HSE gives Ag2CdSnSe4 in I-42m a computed smallest direct gap of 0.715 eV. GFN1-xTB (tight binding) predicts that Cu₂BeBr₄ in #121 has a computed smallest direct gap of 3.271 eV. LC-ωPBE predicts that KPbIrH6 in F-43m has a computed smallest direct gap of 7.910 eV, an elastic constant C11 of 69.44 GPa, an elastic constant C12 of 28.19 GPa and an elastic constant C44 of -20.49 GPa. HSE06+D3 gives AgC₂N₃ (silver dicyanamide) in #63 a computed smallest direct gap of 4.756 eV. HSE gives In2Ga3P2As3 in Imm2 (+2% biaxial strain in the (001) plane) a computed smallest direct gap of 1.001 eV, a ΔE vs. the undeformed cell of 6.442 meV atom⁻¹ and a mean in-plane stress σ∥ (positive = tensile) of 2.101 GPa. SCAN predicts that Al₂InBN₄ in #111 has a computed smallest direct gap of 2.500 eV. mBEEF predicts that Ca₂Cs₂AsP in #99 has a computed smallest direct gap of 2.380 eV. GGA-PBEsol predicts that HfCdCu₂Se₂Te₂ in #42 ((001)-plane biaxial strain: -0.5%) has a computed smallest direct gap of 0.803 eV. DFT-LDA predicts that Sr2SCl2 in R-3m has a computed smallest direct gap of 3.913 eV. RS-DDH predicts that K₂SiCl₆ in #225 has a computed smallest direct gap of 6.222 eV. r²SCAN predicts that TiRb₂Br₄Cl₂ in #139 has a computed smallest direct gap of 1.736 eV. HSE12 gives ε-iron monosilicide ((001)-plane biaxial strain: +2%) (remark: doubtful: the k-points may have missed a band edge, or a crossing of bands) a computed smallest direct gap of 2.001 eV. Experiment gives unstrained FeSi (cubic FeSi (B20), P213) a smallest direct gap of 0.07 eV (single crystal, 7 K, spectroscopic ellipsometry). HSE06+D3(BJ) gives Bi₂Sb₂SSeTe₄ in #8 (ε_[001] = +1%, uniaxial) a computed smallest direct gap of 0.773 eV. r²SCAN predicts that SrHfO₃ (strontium hafnate) in #63 ((001)-plane biaxial strain: +1.5%) has a computed smallest direct gap of 3.717 eV. As measured, SrHfO3 (Pnma) has a band gap of 6.1 eV (film, spectroscopic ellipsometry). PBE0 predicts that InAl3P2As2 in Amm2 (+3.6% uniaxial strain along [100], other dimensions held) has a computed smallest direct gap of 2.790 eV. HSE gives In₂RbCsO₂ in #8 a computed smallest direct gap of 1.930 eV, a hole eff. mass (directional harmonic avg.) of 0.991 mₑ, a G_VRH of 12.64 GPa, a Young's modulus (Voigt–Reuss–Hill average) of 31.51 GPa, an isotropic Poisson ratio (VRH) of 0.246 and a speed of sound (longitudinal, polycrystalline) of 2.764 km/s. RS-DDH predicts that epsilon-indium monoselenide in #187 has a computed smallest direct gap of 1.210 eV. In experiments on it, the band gap is 1.31 eV (4 K, near-band-edge photoluminescence peak). r²SCAN50+SOC predicts that GaInCdSe₂Te₂ in #5 has a computed smallest direct gap of 3.763 eV. B3PW91 gives In2Ga3As4P in I-4m2 a computed smallest direct gap of 1.210 eV. HSE predicts that SrPbCdO2Br2 in Cm (on the lattice of BaPbCdO2Br2) has a computed smallest direct gap of 3.921 eV. PBEsol+D3 predicts that F (fluorine) in #166 (pressure: 1.5 GPa) has a computed smallest direct gap of 2.302 eV. r²SCAN predicts that ordered Mg₀.₂₅Zn₀.₇₅O in #166 has a computed smallest direct gap of 2.275 eV. When Mg0.25Zn0.75O (alloy, P63mc) is measured, the band gap is 3.83 eV (film, optical absorption). MGGAC predicts that SrGa4O7 in C2/c (+0.75% uniaxial strain along [010]) has a computed smallest direct gap of 3.498 eV. HSE gives KTaO₃ (potassium tantalate) in #221 (starting from the Pm-3m structure) a computed smallest direct gap of 4.188 eV. Experiment gives KTaO3 (Pm-3m) a smallest direct gap of 4.15 eV (295 K, spectroscopic ellipsometry).